Computed values

## Ca2TiMnO6 in P4/mmm
PBEsol results
formation energy: -2.79 eV per atom

## rhombohedral Ag₃Co₃Sn₂ in R-3m
PBEsol results
formation energy: 0.18 eV per atom

## monoclinic Al₂AsGaN₄ in Pm
WC results
remark: doubtful: it includes the strain energy of another functional's geometry
formation energy: -0.54 eV per atom

## monoclinic CsMg₈Y in C2/m
r2SCAN results
remark: doubtful: it includes the strain energy of another functional's geometry
formation energy: 0.17 eV per atom

## LaY4As5 in R-3m
r2SCAN results
formation energy: -1.83 eV per atom

## orthorhombic CuLiSi₂ in Cmcm
PBE results
formation energy: -0.08 eV per atom

## trigonal CsI₂K in P-3m1
r2SCAN results
formation energy: -1.85 eV per atom

## hexagonal ReS₂Se₂W in P-6m2
revTPSS results
remark: doubtful: it includes the strain energy of another functional's geometry
formation energy: -0.46 eV per atom

## InGa3Al2N6 in P-4m2
r2SCAN results
remark: doubtful: it includes the strain energy of another functional's geometry
formation energy: -0.83 eV per atom

## monoclinic Cd₃HgSe₄ in Pm
PBEsol results
formation energy: -0.46 eV per atom

## GeSi2C2Sn in P3m1
PET-MAD-S 1.6 (machine-learned potential) results
formation energy: 0.36 eV per atom

## tetragonal NiO₆Sr₂Te in I4/m
PBEsol results
remark: not the ground state
formation energy: -1.90 eV per atom

## monoclinic CoS₂Zn in Cm
PBE results
formation energy: -0.43 eV per atom

## monoclinic InSe₄Ta in P2/m
PBE+D3(BJ) results
formation energy: -0.53 eV per atom

## tetragonal O₆SnSr₂Zr in P4/mmm
revPBE results
formation energy: -2.61 eV per atom

## monoclinic O₃Pb₂ in P2₁/c
MACE-MPA-0 (machine-learned potential) results
formation energy: -1.13 eV per atom
measured: formation enthalpy = -491.7 kJ/mol (298 K)

## orthorhombic F₃MgNa in Cmcm, initial space group Cmc21
LDA results
remark: doubtful: it includes the strain energy of another functional's geometry
formation energy: -3.46 eV per atom
measured: F3MgNa (Pnma): formation enthalpy = -1702 kJ/mol (powder, 298 K, precipitation calorimetry)

## trigonal Re₂SSe₂Te in P3m1
PET-MAD-S 1.6 (machine-learned potential) results
remark: doubtful: it includes the strain energy of another functional's geometry
formation energy: -0.04 eV per atom

## hexagonal CaNi₁₀Zr in P6/mmm
PET-OMat-S (machine-learned potential) results
formation energy: -0.19 eV per atom

## WC-type NNb
LDA results
remark: doubtful: it includes the strain energy of another functional's geometry
formation energy: -1.57 eV per atom
measured: NNb (phase not stated): formation enthalpy = -56.2 kcal/mol (298 K)

## orthorhombic Hf₂MoN₃ in Immm
PBE results
remark: doubtful
formation energy: -1.18 eV per atom

## Na2TaNbO6 in P4mm
MACE-MPA-0 (machine-learned potential) results
formation energy: -2.68 eV per atom

## tetragonal CoLiSn₄ in I4/mcm
PBE results
formation energy: -0.15 eV per atom

## monoclinic SnTe₄V in P2/m
vdW-DF-cx results
remark: not the ground state; doubtful: it includes the strain energy of another functional's geometry
formation energy: -0.18 eV per atom